Within DFT-PBE, NbVCN [Pmm2] is found to have a formation energy of -0.63 eV per atom.

PbSnCl4 [R-3m] was studied in DFT-PBE, where its lowest optical-branch frequency at the BZ center (negative for an imaginary mode) equals -32.03 1/cm.

MgZnAsCl [P3m1] (P = 3 GPa) was studied in DFT-PBEsol, where its calculated bandgap energy equals 0.00 eV.

Within DFT-PBEsol, TiPtIr2Si4 [Pm] (+1.5% uniaxial strain along [001]) is found to have a lattice constant a of 5.417 angstrom, a lattice constant b of 3.527 angstrom, a lattice constant c of 6.203 angstrom, a mass per unit volume of 10.37 g/cm³, an average nearest-neighbour interatomic distance of 2.427 angstrom and a shortest Ir–X distance (X in the first shell) of 2.362 angstrom.

high cristobalite (SiO2) was studied in DFT-PBEsol, where its static dielectric constant κ equals 3.8. Experimentally, SiO2 (phase not stated) has a static permittivity of 3.9.

Within DFT-PBE, ZrSi7C8 [P3m1] (remark: doubtful: it includes the strain energy of another functional's geometry) is found to have a formation energy of -0.17 eV per atom.

Within revPBE, ordered Ta0.5Nb0.5P [P-6m2] is found to have a N(E) within ~0.2 eV of EF of 0.171 states/eV per atom and a mean Fermi speed of 3.666 10⁵ m/s.

Within PBE+D3(BJ), ordered ZrS1.6Se0.4 [P-3m1] is found to have a hole effective mass mh* harmonically averaged over directions of 0.316 m_0.

Within MACE-MPA-0 (machine-learned potential), Si2CO6 [C222] (remark: without LO-TO splitting) is found to have a highest optical phonon frequency at Γ of 1206 1/cm.

Within DFT-PBE, YAlSe3 [P6_3/mmc] (remark: doubtful: the gap is so narrow that the bands may be crossed or inverted) is found to have a calculated bandgap energy of 0.09 eV.

Within DFT-PBEsol, FeAs2 [Pnnm] is found to have a modulus of rigidity (Hill average) of 123.1 GPa and a Hill-averaged Young's modulus of 293.8 GPa.

LiHS [Pmc21] was studied in PBEsol+D3(BJ), where its calculated minimum direct band gap equals 3.345 eV.

InScAlN3 [Cm] was studied in PET-OMAD-S (machine-learned potential), where its bulk elastic modulus equals 149 GPa.

Within DFT-PBEsol, ordered Sn0.5Ge1.5SiN4 [Pm] (uniaxial strain ∥ [100]: +2.4%) is found to have a largest Si–ligand distance in the first coordination shell of 1.809 angstrom and a mean ε_trans of -0.906 %.

trigonal Se [P3221] (+1% biaxial strain in the (0001) plane, other dimensions held) was studied in PBE+D3(BJ), where its calculated minimum direct band gap equals 0.563 eV. Experimentally, unstrained Se (P3221) has a smallest direct gap of 1.95 eV (at an unstated temperature).

AsZrN2Cl [I-4m2] was studied in SevenNet-l3i5 (machine-learned potential), where its formation energy equals -0.39 eV per atom.

Within PBE+D3(BJ), a sheet of GaSbSeTe2 (remark: doubtful) is found to have an electron affinity (EA) of 4.56 eV.

Within DFT-PBE, MoP [P-6m2] (+2.4% biaxial strain in the (0001) plane, other dimensions held) is found to have a N(E) within ~0.2 eV of EF of 0.461 states/eV per atom, a mean Fermi speed of 5.444 10⁵ m/s, a strain-induced change in total energy of 22.85 meV/atom and a mean biaxial stress (tension positive) of 9.790 GPa.

CdZnS2 [R3m] was studied in DFT (r2SCAN), where its mass per unit volume equals 4.485 g/cm³ and its average nearest-neighbour interatomic distance equals 2.385 angstrom.

Within DFT (r2SCAN), MnPt [Pm-3m] (remark: not the ground state) is found to have a N(E) within ~0.2 eV of EF of 0.444 states/eV per atom, a mean Fermi speed of 7.440 10⁵ m/s, a spin polarization around the Fermi energy of -31.76 % and a highest spin magnetic moment among all atomic sites of 4.101 Bohr magnetons. When MnPt (P4/mmm) is measured, the ordered moment is 4.3 μB (powder, for Mn, 295 K, neutron diffraction).

Within DFT-PBEsol, Fe2TiO5 [Cmcm] (-1.5% biaxial strain in the (100) plane) is found to have a highest spin magnetic moment among all atomic sites of 3.775 Bohr magnetons, a strain-induced change in total energy of 3.705 meV/atom and a mean biaxial stress (tension positive) of -3.368 GPa.

Within DFT-PBEsol, Cu2ScAlO4 [C2/m] (on the lattice of Cu2InAlO4) is found to have a calculated bandgap energy of 1.85 eV.

Hf4Mo3C3N4 [I4mm] was studied in PET-OMat-S (machine-learned potential), where its atomic volume equals 11.3 Å³ per atom.

Within DFT-PBE, ordered CrTa0.5Nb0.5O4 [Imm2] is found to have a highest spin magnetic moment among all atomic sites of 2.963 Bohr magnetons.

ordered In0.75Ga0.25Se [P3m1] (uniaxial strain ∥ [11-20]: +2%) was studied in PBE+D3 (remark: doubtful: the gap is so narrow that the bands may be inverted), where its hole effective mass mh* harmonically averaged over directions equals 0.087 m_0.

Within EAM (force field), Fe3CoNi8 [P2/m] (+1.5% uniaxial strain along [001]) is found to have a strain-induced change in total energy of 1.037 meV/atom and a uniaxial stress (tension positive) of 1.993 GPa.

Within MACE-MPA-0 (machine-learned potential), Li5BiO [F-43m] is found to have a formation energy of -0.87 eV per atom.

NaY2FeO6 [R-3] (uniaxial strain ∥ [0001]: -1.5%) was studied in DFT-PBEsol, where its average electron effective mass equals 1.45 m_0.

Within SCAN, LaKO2 [P6_3/mmc] (remark: doubtful) is found to have a hole effective mass mh* harmonically averaged over directions of 1.471 m_0.

A sheet of VS2 was studied in DFT (LDA) (remark: doubtful), where its N(E) within ~0.2 eV of EF equals 0.754 states/eV per atom and its highest spin magnetic moment among all atomic sites equals 0.000 Bohr magnetons.

4H-Ag was studied in DFT-PBEsol (remark: without LO-TO splitting), where its highest optical phonon frequency at Γ equals 180 1/cm.

LiNbS3 [R-3] was studied in WC, where its calculated minimum direct band gap equals 1.032 eV.